Simulation summary

akimotoite (MgSiO₃) (R3̄) / PBEsol (remark: doubtful: two programs disagree under PBEsol) / linear birefringence (e-ray index minus o-ray index) -0.032; vs observed: MgSiO3 (enstatite, Pbca): size of the birefringence 0.01 (at 589 nm)
orthorhombic MgPb₄Se₃S₂ (Immm) / PET-MAD-S 1.6 (machine-learned potential) / E_form -0.82 eV atom⁻¹
AlSb, uniaxial [110] strain of -1% / rSCAN / calculated bandgap 1.40 eV; vs observed: unstrained AlSb (F-43m): band gap 1.65 eV (indirect)
TlPbI3 (R-3) / HSE06 / cell volume per atom 48.1 A^3/atom; vs observed: TlPbI3 (Cmcm): volume 40.81 Å³/atom (diffraction)
Na3SbS4 (I-43m) / HSE06 / cell volume per atom 23.3 A^3/atom; vs observed: Na3SbS4 (P-421c): volume 23.39 Å³/atom (diffraction)
tetragonal CaAl₂Ga₄ (I4/mmm) / PBEsol / cell volume per atom 18.5 A^3/atom
InGaSb2 (I-42d) / optB88-vdW (remark: doubtful: it includes the strain energy of another functional's geometry) / E_form -0.11 eV atom⁻¹
CuAu-ordered CuGaS₂ / LDA / electron band mass 0.13 mₑ; vs observed: CuGaS2 (I-42d): electron mass 0.13 m_e (phase-shift-difference)
ScNbO4 (C2/m), +2.4% biaxial strain in the (001) plane / GW (G₀W₀@PBEsol) / calculated E_g^dir 5.533 eV; vs observed: unstrained ScNbO4 (monoclinic wolframite-type, P2/c): band gap 4.8 eV (powder, UV-vis diffuse reflectance)
orthorhombic ordered Cd₀.₈Mg₀.₂Te (Imm2) / r²SCAN / calculated bandgap 1.48 eV
tetragonal LaMo₂Si₂C (P4/mmm), uniaxial [110] strain of +1.6% / PBEsol+DMFT / largest paramagnetic-state d-shell local moment at long times 0.135 Bohr magnetons / largest instantaneous d-electron local moment 1.726 Bohr magnetons / m*/m_band 1.108
rhombohedral ordered Sn₀.₃₇₅Si₀.₆₂₅ (R3m) / SCAN / calculated E_g^dir 0.259 eV
monoclinic Ba₂LiMgAu₄Zn₄ (C2/m) / PET-OMat-S (machine-learned potential) / wavenumber of the lowest-lying optical phonon at the Brillouin zone centre (negative if imaginary) 37.80 cm⁻¹
InS (Pnnm), -4.5% biaxial strain in the (010) plane / r²SCAN / calculated E_g^dir 1.887 eV; vs observed: unstrained InS (orthorhombic, Pnnm): smallest direct gap 2.58 eV (single crystal, 10 K, optical absorption)
rhombohedral HgIn₄Sb₄S (R3m), +2% axial strain along [11̄00] at fixed cross-section / PBEsol / E(ε) − E(0) 2.725 meV/atom / uniaxial stress (tension positive) 1.308 GPa
half-Heusler YPdSb (F4̄3m) / RPA@r2SCAN / E_form -1.26 eV atom⁻¹
hexagonal SrZnGa₄ (P6/mmm) / r²SCAN / c-axis resistivity scaling figure of merit (ρ_0λ) 20.79 10⁻¹⁶ Ω m²
monoclinic HgPSeS₂ (C2/m) / r2SCAN+D4 / reciprocal of the direction-averaged inverse hole effective mass 0.783 mₑ
phi-AgIn₂ (I4/mcm), -2% biaxial strain parallel to (001) / HSE06 (remark: without LO-TO splitting) / highest Γ-point phonon frequency 162 cm⁻¹
monoclinic Pt₂SSeTe₂ (Cm) / optPBE-vdW / cell volume per atom 23.0 A^3/atom
cubic HfZrMoRh (F4̄3m) / RPA@r2SCAN / E_form -0.47 eV atom⁻¹
tetragonal Hf₂Au₂CuZnAl₂ (P4̄m2) / PET-MAD-S 1.6 (machine-learned potential) (remark: without LO-TO splitting) / highest Γ-point phonon frequency 257 cm⁻¹
tetragonal Pb₂TiSnO₆ (P4mm) / SCAN / calculated E_g^dir 2.491 eV
tetragonal SrCu₂In₂ (I4/mmm) / AM05 / electronic density of states near the Fermi level (within about 0.2 eV) 0.496 states/eV per atom